We ran PBE+D3(BJ) on zinc-blende copper(I) chloride (biaxial ε_∥ = +1.5%, (110) plane) and found that its volume is 19.3 Å³ per atom. In the lab, unstrained CuCl (F-43m) shows a volume of 19.90 Å³/atom (diffraction).
When ordered ZnS0.8Se0.2 (R3m) (-2% [0001] uniaxial strain) is calculated with Stillinger-Weber (force field), the energy relative to the unstrained cell is 2.354 meV/atom and the uniaxial stress, positive in tension is -1.903 GPa.
When a two-dimensional crystal of GeTe (germanium telluride) is calculated with rVV10, the electron affinity is 3.53 eV.
When gamma-tungsten(VI) oxide is calculated with PBEsol, the lattice constant c is 7.699 Å, the density is 7.002 g/cm³, the mean distance to the nearest neighbour is 1.809 Å, the β of the conventional cell is 90.37 ° and the shortest distance from O to its first shell of neighbours is 1.790 Å. When WO3 (P21/c) is measured, a = 7.297, b = 7.528, c = 7.68 Å (monoclinic, powder, P21/n setting, XRD Rietveld refinement, on the paper's own axes) and the density is 7.16 g/cm³ (specific gravity).
When Ta2NbCo9 (P4/mmm) (at 10 GPa) is calculated with PBE, the density of states within about 0.4 eV of the Fermi level is 1.023 states/eV per atom.
When Mg1 O3 Zn2 (P3m1) is calculated with PBEsol, the hole mass (harmonic mean over directions) is 0.798 m_e.
We ran r2SCAN on Mg1 O3 V1 (Cmcm) and found that its mean electron mass is 2.34 electron masses.
We ran PBEsol on AgAlTe2 (silver aluminum telluride) (P3m1) and found that its energy of formation is -0.18 eV per atom.